First-principles data

Q: What does GGA-PBE give for Mg3Al2N4 in No. 15 (+1.5% axial strain in the [001] direction)?
A: The atomic volume is 11 Å³ per atom.

Task: estimate the GGA-PBEsol result for In5AlP4As2 in No. 8 (biaxial ε_∥ = +3%, (001) plane).
Answer: lattice constant a 22.27 Å, b-axis length 4.280 Å, c 7.106 Å, crystal density 4.574 g/cm^3, mean NN distance 2.527 Å and shortest center-to-vertex distance in the As coordination polyhedron 2.516 Å

Q: What does GGA-PBE give for an ultrathin sheet of VS2?
A: The spin polarization P close to the Fermi level is -0.53 %.

Q: What does GGA-PBE give for WMo7N8 in P2/m (+1% biaxial strain in the (100) plane)?
A: The longest Mo bond length in the first coordination shell is 2.205 Å and the perpendicular strain ε_⊥ along the (100) normal is -0.697 %.

Task: estimate the PET-OMat-S+D3(BJ) (machine-learned potential) result for chalcopyrite MgSiAs2.
Answer: atomic volume 23 Å³ per atom

Task: estimate the MACE-MPA-0 (machine-learned potential) result for tetragonal rutile SnO2 (-3% axial strain in the [001] direction).
Answer: strain energy 9.776 meV per atom and tension-positive uniaxial stress -8.412 GPa

Task: estimate the GGA-PBEsol result for NiAs-type MoN in No. 194.
Answer: atomic volume 10 Å³ per atom
Experiment gives MoN (P63mc) a volume of 10.01 Å³/atom (diffraction).

Q: What does GGA-PBE give for double perovskite Cs2LiLuCl6 (at 1.5 gigapascals)?
A: The atomic volume is 28 Å³ per atom.